{"compound": "cubic Ni3Si", "space_group": "#225", "method": "PBEsol+SOC", "density of states within about 0.2 eV of the Fermi level [states/eV per atom]": 0.666}
{"compound": "monoclinic Sc4PAsBi2", "space_group": "#10", "system": "-2% biaxial strain in the (010) plane", "method": "r²SCAN", "density of states within about 0.2 eV of the Fermi level [states/eV per atom]": 0.202, "energy relative to the unstrained cell [meV/atom]": 9.510, "mean in-plane stress, positive in tension [GPa]": -3.309}
{"compound": "monoclinic CoAu6In2", "space_group": "#12", "method": "BLYP", "density of states within about 0.2 eV of the Fermi level [states/eV per atom]": 0.548, "spin polarisation near the Fermi level [%]": -43.98, "largest spin moment on one atom [μB]": 1.631}
{"compound": "tetragonal TiTa4Mn5", "space_group": "#123", "method": "r²SCAN", "density of states within about 0.2 eV of the Fermi level [states/eV per atom]": 0.520, "shear modulus (Hill average) [GPa]": 114.5, "Young's modulus (Hill average) [GPa]": 296.2, "elastic constant C11 [GPa]": 470.7, "elastic constant C12 [GPa]": 125.5, "elastic constant C13 [GPa]": 122.0}
{"compound": "HfN", "space_group": "P63/mmc", "method": "WC", "remark": "doubtful: the k-mesh, or the interpolation on it, may be too coarse", "density of states within about 0.2 eV of the Fermi level [states/eV per atom]": 0.258, "mean Fermi velocity [10⁵ m/s]": 5.389}
{"compound": "orthorhombic MnFePtNi5", "space_group": "#38", "method": "r²SCAN+rVV10", "density of states within about 0.2 eV of the Fermi level [states/eV per atom]": 0.432, "spin polarisation near the Fermi level [%]": -35.40, "largest spin moment on one atom [μB]": 3.710}
{"compound": "PtCu2Al3", "space_group": "P-3m1", "method": "LDA", "density of states within about 0.2 eV of the Fermi level [states/eV per atom]": 0.225}
{"compound": "orthorhombic FeB", "space_group": "#62", "system": "spins ferromagnetic", "method": "r²SCAN", "density of states within about 0.2 eV of the Fermi level [states/eV per atom]": 0.603, "spin polarisation near the Fermi level [%]": -32.16, "largest spin moment on one atom [μB]": 1.901, "observed": "FeB (Pnma): ordered moment = 1.1 μB (for Fe, 4 K, magnetisation)"}
{"compound": "trigonal HfTaGaC", "space_group": "#164", "method": "MS1", "density of states within about 0.2 eV of the Fermi level [states/eV per atom]": 0.270}
{"compound": "orthorhombic Mg3RuPd2InGe2", "space_group": "#38", "method": "GGA-PBEsol", "density of states within about 0.2 eV of the Fermi level [states/eV per atom]": 0.426, "shear modulus (Hill average) [GPa]": 40.52, "Young's modulus (Hill average) [GPa]": 107.8, "Poisson's ratio (Hill average)": 0.331, "longitudinal speed of sound in a polycrystal [km/s]": 4.719, "transverse speed of sound in a polycrystal [km/s]": 2.374}
{"compound": "tetragonal Co4PtAl5", "space_group": "#123", "system": "-1.6% biaxial strain in the (001) plane", "method": "GGA-PBEsol", "density of states within about 0.2 eV of the Fermi level [states/eV per atom]": 0.310, "energy relative to the unstrained cell [meV/atom]": 5.462, "mean in-plane stress, positive in tension [GPa]": -4.755}
{"compound": "cubic YAuCu4", "space_group": "#216", "method": "GGA-PBEsol", "remark": "doubtful", "density of states within about 0.2 eV of the Fermi level [states/eV per atom]": 0.557}
{"compound": "tetragonal Ni5Ag2Sn", "space_group": "#139", "method": "r²SCAN", "density of states within about 0.2 eV of the Fermi level [states/eV per atom]": 0.929}
{"compound": "tetragonal HfFeNi6", "space_group": "#123", "method": "PBEsol+SOC", "density of states within about 0.2 eV of the Fermi level [states/eV per atom]": 0.553, "largest spin moment on one atom [μB]": 2.978, "largest orbital moment on one atom, in size [μB]": 0.060}
{"compound": "orthorhombic NdNi4Sn", "space_group": "#65", "method": "MS-PBEl", "density of states within about 0.2 eV of the Fermi level [states/eV per atom]": 0.757, "spin polarisation near the Fermi level [%]": 7.16, "largest spin moment on one atom [μB]": 2.763}
{"compound": "monoclinic La2Fe2CSi2", "space_group": "#12", "method": "BEEF-vdW", "density of states within about 0.2 eV of the Fermi level [states/eV per atom]": 0.496}
{"compound": "cubic CaAs", "space_group": "#225", "method": "r²SCAN+D3(BJ)", "density of states within about 0.2 eV of the Fermi level [states/eV per atom]": 1.572, "mean Fermi velocity [10⁵ m/s]": 2.854}
{"compound": "SnSeTe", "space_group": "C2/m", "system": "-0.5% biaxial strain in the (100) plane", "method": "GGA-PBEsol", "remark": "doubtful: the average over energy may be far from the value at the Fermi level itself, and can even change the other way", "density of states within about 0.2 eV of the Fermi level [states/eV per atom]": 0.438}
{"compound": "orthorhombic AgZn5", "space_group": "#65", "system": "-1.5% uniaxial strain along [010]", "method": "r²SCAN+rVV10", "density of states within about 0.2 eV of the Fermi level [states/eV per atom]": 0.278, "energy relative to the unstrained cell [meV/atom]": 1.173, "uniaxial stress, positive in tension [GPa]": -1.553}
{"compound": "tetragonal V7Si", "space_group": "#139", "method": "r²SCAN", "density of states within about 0.2 eV of the Fermi level [states/eV per atom]": 1.285}
{"compound": "monoclinic NiNb4", "space_group": "#12", "method": "LDA", "density of states within about 0.2 eV of the Fermi level [states/eV per atom]": 0.962}
{"compound": "tetragonal MgCu8", "space_group": "#139", "system": "on the lattice of MgZn8", "method": "HSE", "density of states within about 0.2 eV of the Fermi level [states/eV per atom]": 0.281}
{"compound": "tetragonal Mo2V2FeCoGa2", "space_group": "#115", "method": "r²SCAN", "density of states within about 0.2 eV of the Fermi level [states/eV per atom]": 0.846, "spin polarisation near the Fermi level [%]": -12.03, "largest spin moment on one atom [μB]": 2.434}
{"compound": "monoclinic ScTaCoSi2", "space_group": "#12", "system": "at 8 GPa", "method": "BEEF-vdW", "density of states within about 0.2 eV of the Fermi level [states/eV per atom]": 0.655}